Calculated properties

At the DFT-r2SCAN level, Ca2Pd3Ag in R-3m, #166 shows a lattice constant a of 5.527 Å and a lattice constant c of 13.22 Å. At the DFT-HSE06 level, C on the N site (CN) (site 1 of 4) in InAl3N4 in P2_1, #4 (1 in 16) shows a lattice constant a of 5.600 Å, a lattice constant b of 5.134 Å, a lattice constant c of 6.453 Å, a mean distance from the doped site to its 4 nearest neighbours of 2.015 Å and a change in volume per atom of 1.183 %. At the r²SCAN+D3(BJ) level, In on the Sn site (InSn) (site 3 of 4) in TaSn4S7Se3 in P3m1, #156 (1 in 12) shows a lattice constant a of 3.641 Å, a lattice constant c of 30.21 Å, a mean distance from the doped site to its 6 nearest neighbours of 2.662 Å and a change in volume per atom of -0.218 %. At the DFT-r2SCAN level, Ag2Cu5 in I4/mmm, #139 shows a lattice constant a of 2.786 Å, a lattice constant c of 23.70 Å, a density of 9.632 g/cm³, a mean distance to the nearest neighbour of 2.537 Å and a shortest distance between two atoms of 2.467 Å. At the DFT-r2SCAN level, Hf on the Zr site (HfZr) in Sc4ZrRh5 in P4/mmm, #123 (1 in 4) shows a lattice constant a of 3.246 Å, a lattice constant c of 15.97 Å, a mean distance from the doped site to its 8 nearest neighbours of 2.774 Å and a change in volume per atom of -0.142 %. At the DFT-r2SCAN level, Sn on the Ga site (SnGa) (site 1 of 3) in GaAlAs2 in P3m1, #156 (1 in 12) shows a lattice constant a of 4.028 Å, a lattice constant c of 19.81 Å, a mean distance from the doped site to its 4 nearest neighbours of 2.628 Å and a change in volume per atom of 1.596 %. According to DFT-PBEsol, Cd on the Ga site (CdGa) (site 1 of 2) in Mg2Ga in P31c, #159 (1 in 18) has a lattice constant a of 7.787 Å, a lattice constant c of 6.772 Å, a mean distance from the doped site to its 9 nearest neighbours of 2.881 Å and a change in volume per atom of 0.597 %. At the DFT-PBEsol level, UIrSi3 in I4mm shows a lattice constant a of 4.122 Å, a lattice constant c of 9.697 Å, a density of 10.37 g/cm³, a mean distance to the nearest neighbour of 2.467 Å and a shortest distance between two atoms of 2.318 Å. As measured, it has a = 4.172, c = 9.96 Å (tetragonal BaNiSn3-type, powder X-ray diffraction). According to DFT-r2SCAN, Hg on the Al site (HgAl) in BiAlO3 in P4mm, #99 (1 in 8) has a lattice constant a of 3.642 Å, a lattice constant c of 4.680 Å, a mean distance from the doped site to its 5 nearest neighbours of 2.245 Å and a change in volume per atom of 5.125 %. According to DFT-r2SCAN, Ca2PtAuN in P4/mmm, #123 has a lattice constant a of 4.989 Å and a lattice constant c of 3.859 Å. According to DFT-HSE06, Cd8GaP15 in P1 has a lattice constant a of 7.474 Å, a lattice constant b of 7.614 Å and a lattice constant c of 10.03 Å. According to DFT-r2SCAN, an atomically thin sheet of ZrSnS4 has a lattice constant a of 3.669 Å, a lattice constant b of 6.447 Å and a height between the outermost atoms of 2.904 Å. According to DFT-HSE06, Bi on the Sb site (BiSb) (8-fold site) in RbSb in P2_1/c, #14 (1 in 16) has a lattice constant a of 7.507 Å, a lattice constant b of 7.222 Å, a lattice constant c of 14.01 Å, a mean distance from the doped site to its 2 nearest neighbours of 2.945 Å and a change in volume per atom of 0.467 %. At the DFT-r2SCAN level, Sb substituting for S (next to 1 Bi and 2 In) in Bi2InS4I in C2/m (1 in 24) shows a lattice constant a of 12.93 Å, a lattice constant b of 3.979 Å, a lattice constant c of 9.713 Å, a mean distance from the doped site to its 3 nearest neighbours of 2.970 Å and a change in volume per atom of 0.679 %. At the DFT-PBEsol level, H substituting for O in rhombohedral LaAlO3 in R-3c (1 in 24) shows a lattice constant a of 5.341 Å, a lattice constant c of 13.07 Å, a mean distance from the doped site to its 2 nearest neighbours of 1.958 Å and a change in volume per atom of -0.340 %. At the DFT-r2SCAN level, Ti6CuGa2 in P-62m shows a lattice constant a of 7.292 Å, a lattice constant c of 3.140 Å, a density of 5.629 g/cm³, a mean distance to the nearest neighbour of 2.622 Å and a shortest distance between two atoms of 2.494 Å.